orthorhombic Ti2PbO6 in Pbcn was studied in r2SCAN+rVV10, where its volume equals 11 Å³/atom.
Within r2SCAN+rVV10, orthorhombic Mg2Ca3Ba2 in Cmmm is found to have a volume of 42 Å³/atom.
Within r²SCAN, triclinic In8RhP7F48 in P1 is found to have a volume of 15 Å³/atom.
orthorhombic PtBa2O3 in Immm was studied in r2SCAN+rVV10, where its volume equals 17 Å³/atom.
Within r²SCAN, trigonal Ga35CoN36 in P3m1 is found to have a volume of 11 Å³/atom.
tetragonal CdAg2SiTe4 in I-42m was studied in r2SCAN+rVV10, where its volume equals 31 Å³/atom.
Within r2SCAN+rVV10, ZnGaSnSb3 in C2221 is found to have a volume of 30 Å³/atom.
orthorhombic Rh3Ni3Ta2 in Pmmm was studied in PBEsol, where its volume equals 13 Å³/atom.
Within r²SCAN, TaW in Cmmm is found to have a volume of 17 Å³/atom.
orthorhombic CoVAs in Pnma was studied in r²SCAN, where its volume equals 13 Å³/atom.
Within r²SCAN, W4Co2C in Fd-3m is found to have a volume of 13 Å³/atom.
hexagonal Bi5MgLa3 in P63/mcm was studied in r2SCAN+rVV10, where its volume equals 30 Å³/atom.
arsenopyrite-type FeAsTe was studied in r²SCAN, where its volume equals 18 Å³/atom.
tetragonal Co2NdAs2 in I4/mmm was studied in r²SCAN, where its volume equals 17 Å³/atom.
rhombohedral Ir4Fe5 in R-3m was studied in r²SCAN, where its volume equals 13 Å³/atom.
Li2SrSiO4 in P3121 was studied in r2SCAN+rVV10, where its volume equals 11 Å³/atom.
Within r²SCAN, orthorhombic Ga7Cu5La in Imm2 is found to have a volume of 15 Å³/atom.
TiNiP2 in Pnma was studied in r²SCAN, where its volume equals 13 Å³/atom.
Within r²SCAN, Mn7Fe in Fm-3m is found to have a volume of 13 Å³/atom.
cubic Zr4N in Pm-3m (spin-restricted) was studied in r²SCAN, where its volume equals 19 Å³/atom.
Pd2AgBi in Pmma was studied in r2SCAN+rVV10, where its volume equals 18 Å³/atom.
cubic CoTiLiGe in F-43m was studied in PBEsol, where its volume equals 12 Å³/atom.
parkerite-type Bi2Ni3Se2 was studied in r2SCAN+rVV10, where its volume equals 19 Å³/atom. Experiment gives it a volume of 19.37 Å³/atom (diffraction).
trigonal Ag3TeS in P-3 was studied in r2SCAN+rVV10, where its volume equals 21 Å³/atom.
Within r²SCAN, rhombohedral Sc2Zn2O5 in R3m is found to have a volume of 12 Å³/atom.
Within r²SCAN, AgIn2AsSe2 in I-4m2 is found to have a volume of 28 Å³/atom.
Within r2SCANh, monoclinic Ga8Cd16Ag7TlS32 in Cm is found to have a volume of 24 Å³/atom.
Within r2SCAN+rVV10, monoclinic Ga3CuHf3 in C2/m is found to have a volume of 17 Å³/atom.
MgCr2Se4 in Fd-3m was studied in r2SCAN+rVV10, where its volume equals 22 Å³/atom.
Within HSEsol, cubic Hg27S26Br in F-43m is found to have a volume of 25 Å³/atom.
Within r²SCAN, hexagonal GaHf4C3 in P63/mmc is found to have a volume of 14 Å³/atom.
Within r²SCAN, cubic In32C in Pm-3m (spin-restricted) is found to have a volume of 26 Å³/atom.